{"formula": "montroydite (mercury oxide)", "case": "+0.75% shear strain between [001] and [100]", "xc": "HSE06@PBE", "calculated bandgap [eV]": 2.18, "experiment": "unstrained HgO (Pnma): band gap = 2.19 eV (powder, photoconductivity)"}
{"formula": "TaNbSe₅", "sg": "Pmn2₁, #31", "xc": "RPBE", "remark": "doubtful: it includes the strain energy of another functional's geometry", "formation energy per atom [eV per atom]": -0.49}
{"formula": "Cu₆SeS₅", "sg": "P3m1, #156", "case": "at 1.5 GPa", "xc": "DFT (PBE)", "V/N [Å³/atom]": 17.4}
{"formula": "PdIrGe", "sg": "P6₃/mmc, #194", "xc": "PET-MAD-S 1.6 (machine-learned potential)", "V/N [Å³/atom]": 14.5}
{"formula": "In₂Hf₂O₇", "sg": "C2/m, #12", "xc": "DFT (PBEsol)", "total (electronic + ionic) dielectric constant": 11.5}
{"formula": "FePtPdNi", "sg": "Pmmm, #47", "case": "+2.4% biaxial strain in the (010) plane, other dimensions held", "xc": "DFT (PBE)", "density of states within about 0.2 eV of the Fermi energy [states/eV per atom]": 0.888, "near-EF spin polarization [%]": -57.08, "highest spin moment of any atom [μ_B]": 3.235, "average in-plane stress (tensile positive) [GPa]": 8.730}
{"formula": "WCoNi2", "sg": "F-43m", "xc": "DFT (PBEsol)", "V/N [Å³/atom]": 11.6}
{"formula": "NiAs-type CrTe", "sg": "P63/mmc", "case": "-2.4% biaxial strain in the (11-20) plane", "xc": "DFT (PBEsol)", "density of states within about 0.2 eV of the Fermi energy [states/eV per atom]": 0.696, "near-EF spin polarization [%]": 36.41, "highest spin moment of any atom [μ_B]": 2.855, "strain energy per atom [meV atom⁻¹]": 6.290, "average in-plane stress (tensile positive) [GPa]": -2.118, "experiment": "unstrained CrTe (NiAs type, P63/mmc): ordered moment = 2.45 μB (for Cr)"}
{"formula": "InS", "case": "sheet, +1.5% uniaxial strain in its plane, at right angles to a shortest lattice vector, other dimensions held", "xc": "DFT (LDA)", "calculated bandgap [eV]": 1.68}
{"formula": "PtNiAl₄", "sg": "I422, #97", "xc": "MACE-MPA-0 (machine-learned potential)", "lowest ω_opt(Γ) (< 0 if imaginary) [cm⁻¹]": 132.0}
{"formula": "SnSi₃O₈", "sg": "Cmmm, #65", "xc": "DFT (PBE)", "V/N [Å³/atom]": 9.2}
{"formula": "TiNbRu₄IrAl₃", "sg": "Amm2, #38", "xc": "DFT (r2SCAN)", "distance from Ti to its farthest first-shell neighbor [Å]": 3.247}
{"formula": "CoPt₃Si₄", "sg": "Pm, #6", "xc": "AM05", "remark": "doubtful: it includes the strain energy of another functional's geometry", "formation energy per atom [eV per atom]": -0.72}
{"formula": "HfTiW₂Mo₂", "sg": "Imm2, #44", "case": "+1% biaxial strain in the (001) plane", "xc": "DFT (PBEsol)", "distance from W to its farthest first-shell neighbor [Å]": 2.675, "out-of-plane strain normal to (001) [%]": -1.097}
{"formula": "3R-tungsten(IV) selenide", "xc": "rVV10", "ρ [g cm⁻³]": 8.848, "average nearest-neighbor distance [Å]": 2.574, "lattice constant a [Å]": 3.355, "cell length c [Å]": 19.74, "average nearest-neighbor distance at the 3-coordinate Se site [Å]": 2.574, "experiment": "WSe2 (2H, P63/mmc): density = 9.4 g/cm³"}
{"formula": "MoSeTe", "sg": "P6̄m2, #187", "xc": "DFT (LDA)", "V/N [Å³/atom]": 21.4}
{"formula": "Cd₃Al₂Pb₃C₂", "sg": "P6̄m2, #187", "case": "at 3 GPa", "xc": "DFT (PBEsol)", "V/N [Å³/atom]": 21.5}
{"formula": "GaAlAsSb", "sg": "R3m", "case": "-1% uniaxial strain along [0001]", "xc": "PET-OMat-S (machine-learned potential)", "lowest ω_opt(Γ) (< 0 if imaginary) [cm⁻¹]": 55.22}
{"formula": "L12 triiron aluminide", "sg": "Pm3̄m, #221", "case": "spins ferromagnetic", "xc": "WC", "magnetic moment [μB/atom]": 1.68, "experiment": "Fe3Al (Fm-3m): saturation moment per atom = 1.3 μB"}
{"formula": "Cd₃ZnS₄", "sg": "P4̄3m, #215", "case": "at 1.5 GPa", "xc": "DFT (LDA)", "remark": "doubtful", "direction-averaged optical dielectric constant": 6.489}
{"formula": "NbMoN₂", "sg": "Pmm2, #25", "case": "-3.6% biaxial strain in the (001) plane", "xc": "DFT (PBEsol)", "distance from N to its farthest first-shell neighbor [Å]": 2.177, "out-of-plane strain normal to (001) [%]": 2.362}
{"formula": "Pt₄CuAl₃", "sg": "P3m1, #156", "xc": "DFT (PBEsol)", "formation energy per atom [eV per atom]": -0.56}
{"formula": "Sn₂ZrHfO₆", "sg": "P4/mmm, #123", "xc": "mBJ", "remark": "doubtful", "effective mass of electrons [mₑ]": 0.32}
{"formula": "wurtzite gallium(III) antimonide", "sg": "P6₃mc, #186", "case": "-1.5% uniaxial strain along [0001], other dimensions held", "xc": "MACE-MPA-0+D3(BJ) (machine-learned potential)", "lowest ω_opt(Γ) (< 0 if imaginary) [cm⁻¹]": 43.76}
{"formula": "platinum monogermanide", "sg": "P3̄m1, #164", "xc": "DFT (LDA)", "remark": "doubtful: it includes the strain energy of another functional's geometry", "formation energy per atom [eV per atom]": -0.09, "experiment": "PtGe (Pnma): formation enthalpy = -91 kJ/mol (by direct synthesis calorimetry)"}
{"formula": "RuPt", "sg": "P6̄m2, #187", "case": "+3% biaxial strain in the (11-20) plane", "xc": "DFT (LDA)", "density of states within about 0.2 eV of the Fermi energy [states/eV per atom]": 1.525, "Fermi-surface average of vF [10⁵ m/s]": 3.414}
{"formula": "VHfS₂Se₂", "case": "atomically thin sheet, -1% uniaxial strain along a shortest lattice vector", "xc": "DFT (PBEsol)", "remark": "doubtful", "work function Φ [eV]": 5.39}
{"formula": "Mg₃CdF₈", "sg": "Cmcm, #63", "xc": "DFT (PBE)", "calculated bandgap [eV]": 4.94}
{"formula": "B2 ruthenium monosilicide", "xc": "DFT (r2SCAN)", "remark": "without LO-TO splitting", "maximum zone-center phonon frequency (no LO-TO splitting) [cm⁻¹]": 234}
{"formula": "Y₂Ge₂Te₅", "sg": "P3̄m1, #164", "case": "P-3m1 order with 29% unlike pairs", "xc": "rVV10", "V/N [Å³/atom]": 32.2}
{"formula": "InGaAl₂N₄", "sg": "Pm, #6", "xc": "PBE+D4", "formation energy per atom [eV per atom]": -0.89}
{"formula": "NiO₈Cl₂", "case": "atomically thin sheet, -0.5% biaxial strain in its plane", "xc": "RPBE+U", "calculated bandgap [eV]": 4.30}